orthorhombic AgInSn (Pmc21) by DFT-HSE06 => average DOS within approximately ±0.4 eV of the Fermi level 0.336 states/eV per atom
L10 IrMn (P4/mmm), +3.6% shear, axes [110] and [001] by PBEsol+DMFT => calculated bandgap 0.0 eV
hexagonal ordered NiGa0.5Al0.5 (P63/mmc) by DFT-PBEsol => calculated bandgap 0.0 eV
rhombohedral B2CsNbO6 (R-3m) by MACE-MPA-0 (machine-learned potential) => wavenumber of the lowest-lying optical phonon at the Brillouin zone centre (negative if imaginary) 63.96 cm^-1
monoclinic BiO8Sb3 (C2), +3% biaxial strain parallel to (001), zero out-of-plane strain by PET-OMAD-S (machine-learned potential) => strain energy E_s 18.23 meV per atom, average in-plane normal stress (+ tensile, − compressive) 6.975 GPa
orthorhombic NbWZr (Imma), at the lattice parameters of NbVW by DFT-r2SCAN => intrinsic resistivity at 300 K 30 μΩ cm
SrPdAu4 (F-43m) by WC => volume per atom 20 Å^3/atom
tetragonal Mg2PbSe4Zn (I-42m) by mBEEF => effective mass of electrons 0.59 m₀
trigonal ordered Hf0.2Zr0.8S0.6Se1.4 (P3m1) by r²SCAN+D3(BJ) => wavenumber of the lowest-lying optical phonon at the Brillouin zone centre (negative if imaginary) 13.45 cm^-1
monoclinic Hf2Te6Ti (C2/m) by rev-vdW-DF2 => volume per atom 30 Å^3/atom
tetragonal Ag2Li2S4Ti (I-42m) by PBEsol+SOC (remark: doubtful: it includes the strain energy of another functional's geometry) => ΔH_f -0.9 eV atom⁻¹
tetragonal Al4W (I4/m) by DFT-HSE06 => volume per atom 15 Å^3/atom
orthorhombic ordered AuTe0.5Se0.5 (Cmc21) by DFT-PBEsol => ΔH_f 0.1 eV atom⁻¹
CsLaPbF6 (P3) by r²SCANh => volume per atom 17 Å^3/atom
SrAlSn (P-6m2) by DFT-HSE06 => K_0 43 GPa
TiCuAl2 (P4/mmm) by PET-OMAD-S (machine-learned potential) => K_0 114 GPa
hexagonal CoRhTa (P63/mmc), biaxial ε_∥ = +1.5%, (0001) plane by DFT-r2SCAN => length of lattice vector a 4.293 Å, unit cell dimension c 5.236 Å, density 13.62 g cm⁻³, mean NN distance 2.525 Å, shortest Rh–neighbor distance in the first coordination shell 2.618 Å, longest Rh bond length in the first coordination shell 2.803 Å
monoclinic BeS2Se2Zn3 (Pm) by HISS => S-wave velocity of the polycrystalline material 2.917 km s⁻¹, Debye temperature from elastic constants 358.6 K
trigonal K3Nb2O8Y (P-3m1) by SCAN+rVV10 => hole effective mass (harmonic mean over directions) 3.268 m₀
cubic AlPdTiZn (F-43m) by rev-vdW-DF2 => volume per atom 15 Å^3/atom
TiZrMoIr (F-43m), on the lattice of TiTaMoIr by DFT-r2SCAN => intrinsic resistivity at 300 K 20 μΩ cm
TiO2 (C2/m) by DFT-HSE06 => calculated bandgap 3.9 eV; vs measured: TiO2 (anatase, I41/amd): band gap = 3.2 eV
tetragonal LaMg4Zn (P4/mmm) by r²SCAN-L => ΔH_f -0.1 eV atom⁻¹
hexagonal AlC4MoTi6 (P-6m2) by HISS => volume per atom 12 Å^3/atom